When FeMnKSe$_2$ in Pmn2$_1$, No. 31 is calculated with r²SCAN, the density is 4.50 g/cm³, the energy above competing phases is 132 meV/atom and the cohesive energy is 3.59 eV/atom.
When LiSbO3 in R-3 (temperature: 300, carriers: electrons, doping: 19) is calculated with phonons at Γ and the response to a field (r²SCAN+rVV10), the static permittivity, as AMSET was given it is 9.8 and the polar phonon's effective energy is 70 meV.
When V$_2$Mg$_4$O$_9$ in P$\bar{1}$, No. 2 (non-spin-polarized) is calculated with r²SCAN, the density is 3.63 g/cm³ and the cohesive energy is 5.46 eV/atom.
We ran r²SCAN+rVV10 on HgTl$_2$Sb$_2$Te$_5$ in P3m1, No. 156 and found that its volume is 33.7 Å³ per atom.
When Pd$_4$Y$_5$ in P$\bar{1}$, No. 2 is calculated with r²SCAN, the volume is 24.5 Å³ per atom.
Experiment gives FeCrO3 (R-3c) a density of 5 g/cm³. We ran r²SCAN+rVV10 on FeCrO3 in Pnma and found that its density is 4.91 g/cm³, its energy above competing phases is 35 meV/atom and its cohesive energy is 5.52 eV/atom.
When Sc4(SO4)5(S2O3) in P1 is calculated with r²SCAN, the density is 2.57 g/cm³, the energy above competing phases is 30 meV/atom and the cohesive energy is 5.16 eV/atom.
When InHg$_2$F$_5$ in C2/m, No. 12 is calculated with HSE, the volume is 18.3 Å³ per atom.
We ran r²SCAN on AuAgLa in Cmcm, No. 63 and found that its net moment is 0.00 μB per atom.
We ran r²SCAN+D4 on ZrGeTe4 in Cmc21 and found that its exfoliation energy is 18.1 meV/Å², its depth of a free layer's highest filled level below the vacuum's is 4.96 eV, its net moment of a free layer is 0 μB per nm², its calculated excess of a free layer's least direct gap over its band gap is 0.00 eV and its calculated excess of a free layer's band gap over the crystal's is 0.46 eV.
When Ga$_2$Ir$_2$Ba in I4/mmm, No. 139 (non-spin-polarized) is calculated with r²SCAN, the density is 10.68 g/cm³, the cohesive energy is 4.97 eV/atom and the states at Fermi level is 0.22 per eV per atom.
When Ce2Rh3Si in R-3m is calculated with r²SCAN, the net moment is 0.00 μB per atom.
When double perovskite WFeCa$_2$O$_6$ is calculated with GGA-PBE, the volume is 11.9 Å³ per atom.
We ran GGA-PBE on ThMo3C4 in Pm-3n (no spin) and found that its volume is 13.4 Å³ per atom.
When perovskite potassium trifluoronickelate is calculated with r²SCAN+rVV10, the volume is 12.6 Å³ per atom.
In the lab, Cu2GeSe3 (Cc) shows a formation enthalpy of -170 kJ/mol (at 298 K, by electromotive force measurements). We ran r²SCAN on copper germanium selenide in Cm, No. 8 and found that its energy of formation is -0.23 eV per atom.
We ran HSEsol on SrZrN2 in R-3m and found that its volume is 14.1 Å³ per atom.
When La3Co2Si2N3 in I4/mmm is calculated with r²SCAN, the energy of formation is -1.21 eV per atom.
When FeHf$_2$Si$_2$ in P4/mbm, No. 127 is calculated with r²SCAN, the volume is 15.8 Å³ per atom.
We ran r²SCAN on IrP$_3$H$_3$ in C2/m, No. 12 and found that its volume is 12.1 Å³ per atom.
When V$_3$KO$_5$ in P2$_1$, No. 4 is calculated with r²SCAN+U (remark: the magnetic order is undecided), the largest atomic moment is 1.48 μB, the magnetisation is 0.00 T and the lead of parallel spins over the best other order is -14 meV per magnetic atom.
We ran an optimally tuned hybrid with spin-orbit coupling on rubidium(I) oxide in P$\bar{6}$, No. 174 and found that its calculated band gap is 3.70 eV.
We ran r²SCAN0 on TlCaHfF7 in Cmcm and found that its calculated band gap is 7.67 eV.
Experiment gives SnS (Fm-3m) a volume of 24.39 Å³/atom (diffraction). Experiment gives SnS (Pnma) a formation enthalpy of -100 kJ/mol (298 K). When rock-salt SnS in Fm-3m (compare: structure) is calculated with GGA-PBE, the volume in PBE is 25.01 Å³ per atom and the formation energy in PBE is -0.413 eV per atom.